Simulation summary

| formula | space group | case | theory | remark | result | experiment |
|---|---|---|---|---|---|---|
| B-Ta2O5 | C2/c | -1% biaxial strain in the (001) plane | r2SCAN+SOC | - | calculated lowest direct band-gap energy E$_{dir}$ 3.900 eV | unstrained Ta2O5 (Amm2): band gap = 4.0 eV (powder, diffuse reflectance) |
| Ag1 Ge1 Zn1 | F-43m, cubic | - | r2SCAN+SOC | - | volume 18.8 Å³ per atom | - |
| Hf3 S4 Te2 | C2/m, monoclinic | biaxially strained by -2% in the (100) plane | r2SCAN+D3(BJ) | - | calculated bandgap 0.00 eV | - |
| Fr2 H6 Pd1 | Fm-3m, cubic | at 2 gigapascals | r2SCAN | - | volume 19.1 Å³ per atom | - |
| Al3 Fe1 Mn2 | P4/mmm, tetragonal | [001], [110] shear strain component = +2.25% | v2-sregTM | - | magnetization M 0.71 μB per atom | - |
| Pd3 Si8 Ti1 | Pm-3m, cubic | - | PBEsol | - | calculated bandgap 0.00 eV | - |
| Cs1 Hg1 Rb1 Te1 | F-43m, cubic | - | PET-OMat-S (machine-learned potential) | - | lowest optical-branch frequency at the BZ center (negative for an imaginary mode) 29.83 1/cm | - |
| cubic BaZrO$_{3}$ | Pm-3m, cubic | [110], [001] shear strain component = +4.5% | r2SCAN+D3(BJ)-ATM | without LO-TO splitting | top zone-centre optical mode 517 1/cm | unstrained BaZrO3 (cubic perovskite, Pm-3m): highest zone-centre phonon = 516 cm⁻¹ (single crystal, infrared reflectivity with Kramers-Kronig analysis) |